According to GGA-PBE, monoclinic ordered KO3Br0.5Cl0.5 (Cm, no. 8) has an effective mass of electrons of 0.98 m_0.
At the LDA level, rhombohedral ordered Hf0.4Zr0.2Ti0.4N (R3m, no. 160) shows an enthalpy of formation of -2.1 eV/atom.
According to MACE-MPA-0 (machine-learned potential), orthorhombic OsFe5Pt2 (Cmmm, no. 65) has a G_Hill of 80.52 GPa, a polycrystalline Young's modulus (Hill) of 211.9 GPa, a ν_H of 0.316, a longitudinal acoustic velocity (polycrystalline average) of 4.713 km/s, a transverse wave speed c_T in a polycrystalline solid of 2.446 km/s and a θ_D from elastic constants of 344.4 K.
According to GGA-PBEsol, monoclinic TaNi3GeSi3 (Pm, no. 6) (+1.5% (001) biaxial strain) has a calculated VBM–CBM gap of 0.0 eV.
According to GGA-PBEsol, orthorhombic SrHfCu8Ge2 (Cmmm, no. 65) (-2.4% (010) biaxial strain) has a maximum distance from Sr to its first-shell neighbors of 2.914 Å and an out-of-plane strain normal to (010) of 2.102 %.
According to PBE+U, monoclinic FeI2O6 (P2_1, no. 4) has a max. atomic spin moment m_s of 3.750 μB.
According to PET-MAD-S 1.6 (machine-learned potential), alpha-quartz SiO2 (P3121) (at 20 GPa) has a V/N of 10 Å³/atom. In experiments on SiO2 (P3221) at ambient pressure, the volume is 12.55 Å³/atom (diffraction).
At the r²SCAN+D3(BJ) level, trigonal SnTiS4 (P3m1, no. 156) shows an enthalpy of formation of -1.0 eV/atom.
According to MS2, cubic perovskite CsPbI3 has an enthalpy of formation of -1.2 eV/atom. Measurements on CsPbI3 (Pnma) find a formation enthalpy of -538.9 kJ/mol (solution calorimetry in DMSO).
At the PET-OMat-S (machine-learned potential) level, cubic YN (Fm-3m, no. 225) (in the ScN lattice) shows a compression modulus of 379 GPa.
According to SevenNet-0 (machine-learned potential), tetragonal WAl4 (I4/m, no. 87) (+2.4% (100) biaxial strain) has an elastic strain energy of 3.269 meV per atom and a mean in-plane normal stress in the tension-positive convention of 1.304 GPa.
According to PET-OMat-S (machine-learned potential), trigonal ordered FeSe0.5Te0.5 (P-3m1, no. 164) has a compression modulus of 84 GPa.
At the GGA-PBEsol level, trigonal HfMoN (P3m1, no. 156) shows a V/N of 13 Å³/atom.
According to GGA-PBE, orthorhombic WTi2VSi4 (Pmm2, no. 25) has a near-Fermi-level density of states (DOS, window half-width ≈ 0.2 eV) of 0.510 states/eV per atom.
At the LDA level, trigonal ordered Ga0.625Al0.375Te (P3m1, no. 156) (remark: doubtful: the gap is so narrow that the bands may be inverted) shows a hole eff. mass (directional harmonic avg.) of 0.177 m_0.
At the r²SCAN level, tetragonal TiInN2 (P4/mmm, no. 123) (in the HfTiN2 lattice) shows a θ_D from elastic constants of 649.2 K.
According to rev-vdW-DF2, tetragonal MgCu3S4 (P4mm, no. 99) has a crystal density of 3.924 g/cc, a mean nearest-neighbor separation of 2.349 Å, a cell length a of 6.353 Å, a length of lattice vector c of 3.598 Å and an average of the 8 shortest interatomic distances from the Mg site of 2.837 Å.
At the GGA-PBEsol level, PdAuAg2 (Pmm2) shows a G_Hill of 43.99 GPa, a polycrystalline Young's modulus (Hill) of 120.4 GPa, a ν_H of 0.369, a longitudinal acoustic velocity (polycrystalline average) of 3.979 km/s, a transverse wave speed c_T in a polycrystalline solid of 1.813 km/s and a θ_D from elastic constants of 241.0 K.
At the GGA-PBE level, a 2D slab of AuCl shows a calculated VBM–CBM gap of 2.2 eV.
At the PET-OMAD-S (machine-learned potential) level, orthorhombic Hf3GeO8 (Amm2, no. 38) shows a V/N of 11 Å³/atom.
According to GGA-PBEsol, tetragonal MnFeCo3Ni3 (P-4m2, no. 115) (-3% biaxial strain parallel to (001), zero out-of-plane strain) has a near-Fermi-level density of states (DOS, window half-width ≈ 0.2 eV) of 1.222 states/eV per atom, a spin polarization near the Fermi level of 10.49 %, a max. atomic spin moment m_s of 2.443 μB, an elastic strain energy of 28.79 meV per atom and a mean in-plane normal stress in the tension-positive convention of -15.57 GPa.
According to rev-vdW-DF2, tetragonal ordered Sr0.5Ca0.5TiO3 (I4mm, no. 107) has an effective mass of electrons of 0.60 m_0.
At the SevenNet-0 (machine-learned potential) level, tetragonal K2VNbO6 (P4/mmm, no. 123) shows an elastic stiffness coefficient c44 of 82.97 GPa, a ν_H of 0.258, a longitudinal acoustic velocity (polycrystalline average) of 8.492 km/s, a transverse wave speed c_T in a polycrystalline solid of 4.852 km/s and a θ_D from elastic constants of 691.8 K.
At the PBE+U level, cubic Mn2Ir2O7 (Fd-3m, no. 227) shows an enthalpy of formation of -1.5 eV/atom.
According to vdW-DF2, tetragonal NaBiRu2O6 (P4/mmm, no. 123) has a near-Fermi-level density of states (DOS, window half-width ≈ 0.2 eV) of 0.628 states/eV per atom.
According to GGA-PBE, orthorhombic ordered InP0.25As0.5Sb0.25 (Amm2, no. 38) (uniaxial strain ε = -0.8% along [010]) has a maximum distance from In to its first-shell neighbors of 2.807 Å and a strain averaged over the two transverse directions of 0.216 %.
According to PBE+D3, hexagonal PbBi5 (P-62m, no. 189) (at a pressure of 1.5 GPa) (remark: doubtful) has a near-Fermi-level density of states (DOS, window half-width ≈ 0.2 eV) of 0.542 states/eV per atom.
According to GGA-PBEsol, filled skutterudite LaRu4P12 (remark: doubtful) has a near-Fermi-level density of states (DOS, window half-width ≈ 0.4 eV) of 0.174 states/eV per atom.
According to r²SCAN, cubic AgNbO3 (Pm-3m, no. 221) has a V/N of 12 Å³/atom. In the lab, AgNbO3 (Pbcm) shows a volume of 12.15 Å³/atom (292 K, diffraction).
At the GGA-PBE level, orthorhombic ZrTi2PdSi4 (Pmmm, no. 47) shows a near-Fermi-level density of states (DOS, window half-width ≈ 0.2 eV) of 0.632 states/eV per atom.
At the GGA-PBE level, trigonal Pd2Co7Sn3 (P3m1, no. 156) shows a near-Fermi-level density of states (DOS, window half-width ≈ 0.4 eV) of 1.172 states/eV per atom, a spin polarization near the Fermi level of -63.58 % and a max. atomic spin moment m_s of 1.773 μB.
At the GGA-PBE level, ilmenite-type ZnSiO3 shows a cell length a of 4.804 Å, a length of lattice vector c of 14.00 Å, a crystal density of 5.039 g/cc, a mean nearest-neighbor separation of 1.833 Å, a shortest Zn–neighbor distance in the first coordination shell of 1.992 Å and a maximum distance from Zn to its first-shell neighbors of 1.992 Å. Experiment gives it a = 4.746, c = 13.757 Å (ilmenite) and a density of 5.253 g/cm³ (ilmenite, X-ray density, powder X-ray diffraction).